Simulation summary

PtNi2O6 [P-31m] was studied in r2SCAN+rVV10, where its cell volume per atom equals 10 Å^3/atom.
Within DFT (PBE), GaSi2Te [P-3m1] is found to have a mass density of 3.90 g/cm³, an energy relative to competing phases of 32 meV atom⁻¹ and an atomisation energy per atom of 3.69 eV per atom.
Within r2SCAN+rVV10, Li7ZnB3N6 [C2] is found to have an enthalpy of formation of -0.9 eV per atom.
Within r2SCANh, cubic PSN is found to have a calculated band gap of 3.7 eV. In the lab, Pb2ScNbO6 (alloy, Pm-3m) shows a band gap of 3.2 eV (optical absorption edge).
Within r2SCAN+rVV10, NaGa(CO3)(OH)2 [Imma] is found to have an enthalpy of formation of -1.7 eV per atom.
Within DD-r2SCANH, Na3(CO3)F [R32] is found to have a calculated band gap of 8.6 eV.
Within DFT (r2SCAN), Hf6GeAs2 [P-62m] is found to have an enthalpy of formation of -0.8 eV per atom.
SrCrAsF [P4/nmm] was studied in DFT (r2SCAN), where its mass density equals 5.12 g/cm³, its energy relative to competing phases equals -37 meV atom⁻¹, its atomisation energy per atom equals 4.31 eV per atom and its DOS at the Fermi level equals 0.41 per eV per atom.
Within DD-r2SCANH with spin-orbit coupling, LiAg3Bi2O6 [P6322] is found to have a calculated band gap of 2.4 eV.
Within r2SCAN+rVV10, ScAgSe2 [P6_3mc] is found to have a calculated band gap of 1.2 eV.
β-manganous sulfide (transition: Néel) was studied in r2SCAN+rVV10 fit to orders, Monte Carlo, where its T_N from exchange constants fitted to spin-configuration energies equals 197 K. Measurements on MnS (F-43m) find a Néel temperature of 110 K (β).
Within DFT (r2SCAN), FeGaF6 [Fm-3m] is found to have a cell volume per atom of 14 Å^3/atom.
Within PBEsol, harmonic, ZnCsAs [P6_3/mmc] (element: Cs) is found to have a minimum PBEsol ω_opt at Γ (< 0 if imaginary) of 41 1/cm, a highest Γ-point phonon frequency without LO-TO splitting (PBEsol) of 233 1/cm, a PBEsol frequency of the softest cell-doubling mode (negative values denote imaginary modes) of 23 1/cm, a largest imaginary phonon frequency from PBEsol (shown as negative, 0 if none) of 0 1/cm, a PBEsol highest phonon frequency ω_max of 252 1/cm and a centroid of the PBEsol phonon density of states of 111 1/cm.
Cu2Mg3Co5O10 [P-1] was studied in r2SCAN+U, where its cell volume per atom equals 10 Å^3/atom.
EuMgMo2N4 [P-3m1] was studied in DFT (r2SCAN), where its enthalpy of formation equals -1.0 eV per atom.
Within DFT (r2SCAN), Nb2Ba4O9 [P-3m1] is found to have an enthalpy of formation of -3.1 eV per atom.
SnGaPd4Ba2 [P2_1/m] was studied in r2SCAN+rVV10, where its mass density equals 7.59 g/cm³, its energy relative to competing phases equals 24 meV atom⁻¹, its atomisation energy per atom equals 4.33 eV per atom and its DOS at the Fermi level equals 0.29 per eV per atom.
U2GeN2 [I4/mmm] was studied in DFT (PBE), where its mass density equals 11.40 g/cm³, its energy relative to competing phases equals 17 meV atom⁻¹, its atomisation energy per atom equals 6.41 eV per atom and its DOS at the Fermi level equals 1.66 per eV per atom.
Within DFT (r2SCAN), dilithium tetrafluoroberyllate [P-3m1] is found to have an enthalpy of formation of -3.3 eV per atom. Measurements on Li2BeF4 (R-3) find a formation enthalpy of -2274 kJ/mol (298 K).
Within r2SCAN+D3, VMgO4H2 [P2_1/c] is found to have an enthalpy of formation of -2.1 eV per atom.
La2NTeF [Cmme] was studied in r2SCANh, where its cell volume per atom equals 23 Å^3/atom.
Within DFT (r2SCAN), Zr2HfO [C222_1] is found to have a cell volume per atom of 18 Å^3/atom.
Within r2SCAN+rVV10, monoclinic aluminum orthoniobate is found to have a cell volume per atom of 12 Å^3/atom.
LiBe5H11 [C2221] was studied in a learned potential, harmonic, on a structure that the potential relaxed and DFT didn't, where its lowest zone-center optical phonon frequency (MLIP, imaginary shown as negative) equals -53 1/cm, its ML-potential frequency of the top Gamma-point phonon excluding the LO shift equals 2146 1/cm, its lowest vibrational wavenumber among modes that double the unit cell (machine-learned force field, negative when imaginary) equals -68 1/cm, its largest imaginary phonon frequency from a machine-learning potential (given as negative, 0 if none) equals -68 1/cm and its maximum phonon frequency (machine-learning potential) equals 2221 1/cm.
Within r2SCANh, BeBa2H6 [Fm-3m] is found to have an enthalpy of formation of -0.5 eV per atom.
dimolybdenum pentoxide [C2/c] was studied in hybrid DFT (HSE06), where its enthalpy of formation equals -1.9 eV per atom.
Within DFT (r2SCAN), MnNiS2 [P3m1] is found to have a cell volume per atom of 18 Å^3/atom.
Within DFT (r2SCAN), Tc2CdO4 [Fd-3m] is found to have a cell volume per atom of 13 Å^3/atom.
Within DFT (r2SCAN), ordered ThGe0.5Si0.5 [Cm] is found to have a bulk modulus of 93 GPa.
SnInNi4Mn2 [I4_1/amd] was studied in DFT (r2SCAN), where its cell volume per atom equals 14 Å^3/atom.
Within DD-r2SCANH with spin-orbit coupling, YGeNbO6 [P312] is found to have a lowest direct band-to-band transition energy minus band gap in DD-r2SCANH of 0.17 eV.
trilithium niobate [P2/c] was studied in DFT (r2SCAN), where its enthalpy of formation equals -2.6 eV per atom.